At the the relaxation of a second structure type (r2SCAN) level, ZrPdSn (F-43m, no. 216) shows a ΔE_g (DFT, original → ZrBeSi-type structure) of -0.56 eV and a volume difference of the ZrBeSi-type polymorph relative to the original structure of -10.0 %. According to r2SCAN, pyrochlore iridate Y2Ir2O7 has a maximum magnetic moment on an individual atom of 0.50 μ_B, a J_s of 0.18 T, an absolute spin polarisation at the Fermi level of 88 % and an energy of the lowest non-ferromagnetic order relative to the ferromagnetic state of 7 meV per magnetic atom. At the r2SCAN level, ZrTi2Ge (Cmcm, no. 63) shows a density of 5.97 g/cm^3, a signed distance to the hull of all other phases (positive above) of 4 meV per atom, a cohesive energy (E_coh) of 5.35 eV per atom and a density of states at the Fermi energy of 0.69 per eV per atom. At the r2SCAN level, Pd5Se2 (C2/c, no. 15) shows a V/N of 16.4 Å³ per atom. At the PBEsol+DMFT at 600 K level, Zn3MnS4 (I-42m, no. 121) (double counting: following, bands: pbesol, kelvin: 600) shows a magnetic-ion contribution to the states at the poorer edge of that gap of 0.00 %. According to r2SCAN, CaPbTi2O6 (R3, no. 146) has a magnetic moment per atom of 0.00 Bohr magnetons per atom. According to r2SCAN, FeSi-type OsSi (P213) has a ΔE_f of -0.38 eV per atom. Experimentally, it has a formation enthalpy of -65.2 kJ/mol, or -0.338 eV/atom (298 K). At the r2SCAN level, MgZnSn (F-43m) shows a magnetic moment per atom of 0.00 Bohr magnetons per atom. According to LDA, Mg3In (P63/mmc, no. 194) has a V/N of 21.2 Å³ per atom. According to r2SCAN, Nb2Mn3Co (P63/mmc, no. 194) has a magnetic moment per atom of 0.00 Bohr magnetons per atom. According to the RPA on the volume (on r2SCAN's orbitals), BaHgS2 (Pmc21) has a RPA equilibrium volume of 27.70 Å³ per atom. In experiments on it, the volume is 27.86 Å³/atom (296 K, diffraction). At the r2SCAN level, a MnPd4(121) slab (I4/m, no. 87) shows an E_vac − E_F of 4.92 eV.